Computed values

[DFT (PBEsol)] hexagonal Co₂CN (space group P6̄m2): density = 7.61 g/cm3, ΔE vs. competing phases = 561 meV per atom, D(EF) = 0.89 per eV per atom
[r2SCAN meta-GGA] tetragonal GaZr₂Hf (space group P4/mmm): calculated Eg = 0.0 eV
[r²SCAN+rVV10] delafossite silver aluminate (space group R3̄m): shear modulus of elasticity = 63 GPa, Young modulus = 169 GPa
[r2SCAN meta-GGA] trigonal Pa₂Th₂O₉ (space group P3̄m1): EST(h⁺) = 0.57 eV, depth of the in-gap state of the self-trapped hole = 1.45 eV
[r2SCAN meta-GGA] monoclinic chromium diarsenide (CrAs₂) (space group C2/m), non-spin-polarized: formation energy from the elements = 0.0 eV atom⁻¹
[r2SCAN meta-GGA] andalusite (Al₂SiO₅): EST(h⁺) = 1.17 eV, depth of the in-gap state of the self-trapped hole = 2.71 eV
[HSE06 hybrid DFT] orthorhombic TiAl₂Ac₂BaO₉ (space group Cmmm): calculated Eg = 4.0 eV
[r2SCAN meta-GGA] (100)-oriented orthorhombic Cu₃Co₄Hf₄Mg₃Sb₇ surface (space group Imm2), non-spin-polarized: specific surface energy = 1.4 J/m²
[r2SCAN meta-GGA] Sr2CoGeO6 (space group P4/mmm), (111) surface: specific surface energy = 1.1 J/m²
[PBEsol, with faces that a learned potential relaxed and DFT didn't] tetragonal CdCu₂BaO₄ (space group I4̄2m), face: (0 0 1): formation energy of a 5 nm nanoparticle from MLIP-relaxed slabs (no DFT relaxation) = -1.109 eV atom⁻¹
[r²SCAN+rVV10] tetragonal Bi₂OS₂ (space group P4/nmm): volume per atom = 22 Å^3/atom
[r2SCAN meta-GGA] monoclinic NbB₃O₆ (space group Pm): magnetic moment = 0.0 Bohr magnetons per atom
[r²SCAN+rVV10] Cs10Ag5MnTa4Te20 (space group C2/c), neutral Ag vacancy: ΔM_tot per vacancy = 1 Bohr magnetons
[r²SCAN+rVV10, harmonic] cubic Th₃Ba₂Na₃F₁₈ (space group Im3̄m): lowest optical phonon frequency ω_opt(Γ) in r2SCAN (< 0 if imaginary) = 26 cm^-1, r2SCAN maximum zone-center phonon frequency without the nonanalytic correction = 486 cm^-1, lowest cell-doubling phonon frequency (r2SCAN, negative if imaginary) = 30 cm^-1, r2SCAN imaginary soft-mode frequency (most negative value, 0 if none) = 0 cm^-1, r²SCAN maximum phonon frequency ω_max = 486 cm^-1, average phonon frequency (r2SCAN) = 217 cm^-1
[r2SCAN meta-GGA] monoclinic NiCo₃Ge₄ (space group Pm): volume per atom = 13 Å^3/atom
[r2SCAN meta-GGA] (101)-oriented orthorhombic manganese phosphide surface (space group Pnma), slab: large: r²SCAN ΔE_ads(C) = 3.92 eV, r²SCAN ΔE_ads(O) = 0.50 eV, E_ads(C) − E_ads(O) (r2SCAN) = 3.41 eV
[r²SCAN+rVV10] monoclinic Au₇Sr₄ (space group P2/m): density = 10.14 g/cm3, ΔE vs. competing phases = 35 meV per atom, cohesive energy (E_coh) = 3.86 eV atom⁻¹, D(EF) = 0.32 per eV per atom
[r2SCAN meta-GGA] trigonal SnGa₃HgTa₁₂C₈ (space group P3m1): formation energy from the elements = -0.6 eV atom⁻¹
[r2SCAN meta-GGA] trigonal Ti₁₅Na₂N₁₈ (space group P3̄1m): density = 4.65 g/cm3, ΔE vs. competing phases = 33 meV per atom, cohesive energy (E_coh) = 6.26 eV atom⁻¹, D(EF) = 0.31 per eV per atom
[r2SCAN meta-GGA] trigonal Al₃Ni₄Si (space group P3̄m1): formation energy from the elements = -0.6 eV atom⁻¹
[r²SCAN+rVV10] orthorhombic thallium metavanadate (TlVO₃) (space group Pbcm): formation energy from the elements = -2.1 eV atom⁻¹
[an estimate of Ce³⁺'s light (PBEsol ΔSCF and a learned potential's force constants)] monoclinic KGdC₂O₆ (space group C2/c) (remark: in a strongly distorted host): Ce(III) luminescence Stokes shift (est.) = 0.29 eV, estimated PL linewidth of each Ce(III) doublet component at T = 300 K = 227 meV
[HSEsol] BaMg16Zn15Te32 (space group F222): density = 4.66 g/cm3
[r2SCAN meta-GGA] Ba4La2Cu4Ta2O17 (space group P4/mmm): weight fraction released as O₂ in the first step = 0.9 %